Calculated properties

HSE06 gives cubic AgScS₂ (Fd3̄m, No. 227) (remark: without LO-TO splitting) a highest-frequency Γ mode without LO–TO splitting of 309 cm⁻¹.
r2SCAN+rVV10 predicts that LiEr3SiS7 (P63) (remark: without LO-TO splitting) has a highest-frequency Γ mode without LO–TO splitting of 556 cm⁻¹.
r2SCAN+D4 gives LuSI (Pmmn) (remark: without LO-TO splitting) a highest-frequency Γ mode without LO–TO splitting of 328 cm⁻¹.
PBEsol predicts that orthorhombic Cu₂BeF₆ (Pnma, No. 62) (remark: without LO-TO splitting) has a highest-frequency Γ mode without LO–TO splitting of 896 cm⁻¹.
r2SCAN+rVV10 predicts that trigonal InSiTe₃ (P3̄1m, No. 162) (remark: without LO-TO splitting) has a highest-frequency Γ mode without LO–TO splitting of 488 cm⁻¹.
r2SCAN+D4 predicts that monoclinic ZrTi₂S₆ (C2/m, No. 12) (remark: without LO-TO splitting) has a highest-frequency Γ mode without LO–TO splitting of 375 cm⁻¹.
r²SCAN gives monoclinic BaBeGeO₄ (Cm, No. 8) (remark: without LO-TO splitting) a highest-frequency Γ mode without LO–TO splitting of 886 cm⁻¹.
r²SCAN gives NaAuSe (Cmcm) (remark: without LO-TO splitting) a highest-frequency Γ mode without LO–TO splitting of 228 cm⁻¹.
r²SCAN gives hexagonal Sr₄I₅F₃ (P6̄2m, No. 189) (remark: without LO-TO splitting) a highest-frequency Γ mode without LO–TO splitting of 269 cm⁻¹.
r²SCAN gives orthorhombic Rb₂WO₄ (Fddd, No. 70) (remark: without LO-TO splitting) a highest-frequency Γ mode without LO–TO splitting of 937 cm⁻¹.
HSE06 predicts that orthorhombic KAsO₂ (Ama2, No. 40) (remark: without LO-TO splitting) has a highest-frequency Γ mode without LO–TO splitting of 830 cm⁻¹.
HSE06 predicts that cubic K₂TlSb (Fm3̄m, No. 225) (remark: without LO-TO splitting) has a highest-frequency Γ mode without LO–TO splitting of 128 cm⁻¹.
r²SCAN predicts that cubic Na₃Al₃(BO₃)₄ (F4̄3c, No. 219) (remark: without LO-TO splitting) has a highest-frequency Γ mode without LO–TO splitting of 1396 cm⁻¹.
r²SCAN gives β-VO(PO4) (Pnma) (remark: without LO-TO splitting) a highest-frequency Γ mode without LO–TO splitting of 1181 cm⁻¹.
r2SCAN+rVV10 gives Rb2HgTe2 (Cmc21) (remark: without LO-TO splitting) a highest-frequency Γ mode without LO–TO splitting of 118 cm⁻¹.
r2SCAN+rVV10 gives K2Ti2O5 (C2/m) (remark: without LO-TO splitting) a highest-frequency Γ mode without LO–TO splitting of 910 cm⁻¹.
r2SCAN+rVV10 predicts that tetragonal RaHfS₃ (I4/mcm, No. 140) (remark: without LO-TO splitting) has a highest-frequency Γ mode without LO–TO splitting of 450 cm⁻¹.
r2SCAN+rVV10 gives Ba2ZrO3F2 (I-4m2) (remark: without LO-TO splitting) a highest-frequency Γ mode without LO–TO splitting of 550 cm⁻¹.
r2SCAN+rVV10 predicts that orthorhombic KCuS (Pnma, No. 62) (remark: without LO-TO splitting) has a highest-frequency Γ mode without LO–TO splitting of 425 cm⁻¹.
r2SCAN+rVV10 gives tetragonal Ga₂TeSe₄ (I4/m, No. 87) (remark: without LO-TO splitting) a highest-frequency Γ mode without LO–TO splitting of 289 cm⁻¹.
PBE predicts that tetragonal ZrGeO₄ (P4̄2₁m, No. 113) (remark: without LO-TO splitting) has a highest-frequency Γ mode without LO–TO splitting of 765 cm⁻¹. Measurements on ZrGeO4 (I41/a) find a highest zone-centre phonon of 802 cm⁻¹ (powder, Raman spectroscopy).
r²SCAN gives Cs2TlAlF6 (Fm-3m) (remark: without LO-TO splitting) a highest-frequency Γ mode without LO–TO splitting of 537 cm⁻¹.
r²SCAN gives Tl2BaF4 (I4/mmm) (remark: without LO-TO splitting) a highest-frequency Γ mode without LO–TO splitting of 309 cm⁻¹.
r²SCAN predicts that orthorhombic Sc₂Cr₃O₁₂ (Pbcn, No. 60) (remark: without LO-TO splitting) has a highest-frequency Γ mode without LO–TO splitting of 1065 cm⁻¹.
HSE06 gives Cs2CF6 (Fm-3m) (remark: without LO-TO splitting) a highest-frequency Γ mode without LO–TO splitting of 719 cm⁻¹.
r2SCAN+rVV10 gives triclinic Zr₂Te₄O₁₁Cl₂ (P1̄, No. 2) (remark: without LO-TO splitting) a highest-frequency Γ mode without LO–TO splitting of 925 cm⁻¹.
r²SCAN gives cubic RbAlO₂ (Fd3̄m, No. 227) (remark: without LO-TO splitting) a highest-frequency Γ mode without LO–TO splitting of 953 cm⁻¹.
LDA predicts that orthorhombic MgMoO₄ (Cmcm, No. 63) (remark: without LO-TO splitting) has a highest-frequency Γ mode without LO–TO splitting of 971 cm⁻¹.
r²SCAN gives MgB12C2 (Imma) (remark: without LO-TO splitting) a highest-frequency Γ mode without LO–TO splitting of 1241 cm⁻¹.
r²SCAN predicts that RbTaO3 (Pm-3m) (remark: without LO-TO splitting) has a highest-frequency Γ mode without LO–TO splitting of 487 cm⁻¹.
r2SCAN+rVV10 predicts that LiBeF3 (Ama2) (remark: without LO-TO splitting) has a highest-frequency Γ mode without LO–TO splitting of 882 cm⁻¹.
r²SCAN gives rhombohedral MgGeF₆ (R3̄, No. 148) (remark: without LO-TO splitting) a highest-frequency Γ mode without LO–TO splitting of 673 cm⁻¹.